Calculated properties

Crystal; Space group; Case; Functional; Remark; Work function [eV]; lab value
TaSi2C3; Cmc21; (110) surface, 14.7 Å film; HSE06 hybrid DFT; -; 3.4; -
Y-Zn-Al compound Y4ZnAl; -; slab model of the (101) surface, around 10 Å in thickness; vdW-DF-cx; -; 3.0; -
tantalum molybdenum nitride Ta2MoN3; P-6m2; (11-20) surface plane, film 4.4 angstroms in thickness; r2SCAN meta-GGA; -; 4.1; -
Lu-Sn compound LuSn2; Cmcm; (001) surface plane, film 8.5 angstroms in thickness; HSE12; -; 4.0; -
Zr3Pt2AuAl3; P-62m; (10-10) surface, 5.9 Å film; HSE12s; -; 3.6; -
RuCu2Al6; P-3m1; (11-20) surface, 8.1 Å film; HSE06 hybrid DFT; -; 4.5; -
Sr-Pt-Au compound Sr6Pt2Au; P-31m; (10-11) surface plane, film 9.5 angstroms in thickness; r2SCAN meta-GGA; -; 2.6; -
ordered InSe0.5S0.5; P2/m; (100) surface plane, film 9.3 angstroms in thickness; r2SCAN meta-GGA; -; 5.1; -
Ca-Ni-Cu compound Ca2NiCu; R3m; (11-20) surface plane, film 4.0 angstroms in thickness; HSE06 hybrid DFT; -; 3.2; -
Sc-Ru-Ir compound Sc3Ru2Ir; P-3m1; (10-10) surface plane, film 3.9 angstroms in thickness; MS-PBEl; -; 2.5; -
Sc-Hf-Ni compound ScHfNi; -; slab model of the (001) surface, ≈8-Å-thick layer, indices in the ordered crystal's lattice basis; r2SCAN meta-GGA; -; 3.0; -
Cu-Zn-Ga compound CuZn3Ga; Cmcm; (010) surface plane, film 5.7 angstroms in thickness; optPBE-vdW; -; 4.2; -
Ti-Nb-Mo-Al compound TiNb2Mo4Al; R-3m; (10-10) surface plane, film 6.5 angstroms in thickness; SCAN+rVV10; -; 4.1; -
2H-VSe2; -; 2D form, 3 monolayers; HLE17; -; 7.0; VSe2 (P-3m1): work function = 5 eV (film, 1 layer, 300 K, synchrotron photoemission)
NiAu4Zn3; P4/mmm; (110) surface, 11.1 Å film; AM05; -; 4.8; -
YScMn2CSi2; Cm; (010) surface plane, film 5.5 angstroms in thickness; HSE06 hybrid DFT; -; 3.8; -
Sc-Ru-Pd compound Sc5RuPd4; P4/mmm; (110) surface plane, film 9.1 angstroms in thickness; r2SCAN meta-GGA; -; 3.8; -
Nb4AuSiC2; P-6m2; (11-20) surface plane, film 7.9 angstroms in thickness; r2SCAN meta-GGA; -; 4.0; -
Y2Ni6B; Fm-3m; (111) surface, 4.5 Å film; HSE06 hybrid DFT; -; 3.1; -
niobium tungsten tin sulfide NbWSnS6; Cm; 2D form, number of layers: 1; DFT-LDA; -; 6.1; -
manganese palladium telluride MnPdTe2; R3m; 2D form, number of layers: 1; r2SCAN+rVV10; doubtful; 5.1; -
Co-Ni-Cu compound CoNi2Cu2; P-3m1; (0001) surface plane, film 10.2 angstroms in thickness; r2SCAN meta-GGA; -; 4.9; -
WCr; Imma; (001) surface, 12.8 Å film; r2SCAN meta-GGA; -; 4.9; -
MgCuSb; P63mc; (10-10) surface, 11.2 Å film; MS0; doubtful; 4.4; -
Ta-Nb-Ru compound TaNb2Ru5; Pbam; (100) surface plane, film 8.1 angstroms in thickness; DFT-LDA; -; 4.1; -
CuInSn; F-43m; (110) surface, 8.9 Å film; r2SCAN meta-GGA; doubtful; 4.4; -
Nb-Al compound Nb5Al3; I4/mcm; (101) surface plane, film 4.5 angstroms in thickness; r2SCAN meta-GGA; -; 4.0; -
Ba2Pt6GeAs; R-3m; (11-20) surface plane, film 6.7 angstroms in thickness; r2SCAN meta-GGA; -; 4.3; -
Ag3Br2Cl2; P-1; (110) surface, 9.2 Å film; r2SCAN meta-GGA; -; 6.4; -
CrB-type VB; -; (100) surface plane, film 9.0 angstroms in thickness; SCAN+rVV10; -; 4.3; -
magnesium lanthanum germanide Mg6La2Ge3; P-62m; (10-10) surface plane, film 21.3 angstroms in thickness; r2SCAN+SOC; -; 3.7; -
scandium palladium germanide Sc3PdGe3; C2/m; (001) surface plane, film 12.3 angstroms in thickness; optPBE-vdW; -; 3.8; -